* Pu (Fddd), +1.2% biaxial strain in the (010) plane: MACE-MPA-0 (machine-learned potential) mean atomic volume 18 A^3/atom [experiment: unstrained Pu (P21/m): volume 20.04 Å³/atom (diffraction)]
* LaWO4 (I41/a): GGA-PBEsol (remark: doubtful: the average over energy may be far from the value at the Fermi level itself, and can even change the other way) DOS near E_F (about ±0.4 eV) 0.563 states/eV per atom